Calculated properties

Mg4Bi in P-3m1
functional: DFT-r2SCAN
atomic volume: 25 Å³ per atom

L12 Pt3In in Pm-3m
functional: DFT-HSE06
average DOS within approximately ±0.2 eV of the Fermi level: 0.594 states/eV per atom
avg. Fermi velocity v_F: 4.963 10⁵ m/s

NaAsS2 in C2/c, no. 15
functional: AM05
calculated band gap: 1.1 eV
observed: NaAsS2 (P21/c): band gap 2.23 eV

CsLiCdTe2 in I-4m2, no. 119
functional: DFT-HSE06
formation energy: -1.0 eV atom⁻¹

Ca2Sb2O7 in C2/m, no. 12
functional: PET-OMat-S (machine-learned potential)
softest optical mode frequency at q = 0 (negative if unstable): 78.81 cm⁻¹

Zr6NiGa2 in P-62m, no. 189, at 4 GPa
functional: DFT-r2SCAN
atomic volume: 19 Å³ per atom

Sr2CaSnSe4 in P2/m, no. 10
functional: WC
atomic volume: 28 Å³ per atom

Mg2Cu6C in Fm-3m, no. 225
functional: DFT-r2SCAN
resistivity ρ at 300 K: 26 micro-ohm cm